Calculated properties

| Crystal | Symmetry | Functional | Atomic volume [Å3/atom] | measured |
|---|---|---|---|---|
| InSnSb | R3m | PET-MAD-S 1.6 (machine-learned potential) | 30 | - |
| MnCu4S5 | I-4 | DFT (PBEsol) | 17 | - |
| Pd13Sn2 | P-1 | DFT (r2SCAN) | 15 | - |
| SrCaHf2Sb4 | P2/m | PET-OMat-S (machine-learned potential) | 29 | - |
| LiNbFeSn | F-43m | DFT (PBEsol) | 14 | - |
| CaLa4Ag5 | P4/mmm | PET-MAD-S 1.6 (machine-learned potential) | 27 | - |
| WV2O6 | P4_2/mnm | PET-OMat-S (machine-learned potential) | 11 | volume 10.55 Å³/atom (diffraction) |
| W2S3Se | P2_1/m | rev-vdW-DF2 | 19 | - |
| Ta2NbMo13 | P4/mmm | MACE-MPA-0 (machine-learned potential) | 16 | - |
| Si3Ge | Fmm2 | GFN1-xTB (tight binding) | 24 | - |
| MgCd3Zn2Te2S4 | Cm | DFT (r2SCAN) | 26 | - |
| MgZn3Se2S2 | Cmm2 | r2SCAN-L | 22 | - |